Computed values

crystal; space group; case; method; average volume per atom [A^3/atom]; measured
SrO2; Immm; at 5 GPa; DFT (PBEsol); 14; SrO2 (I4/mmm) at ambient pressure: volume 13.76 Å³/atom (diffraction)
CoAuCu; P3m1; +3% biaxial strain in the (11-20) plane; r2SCAN meta-GGA; 14; -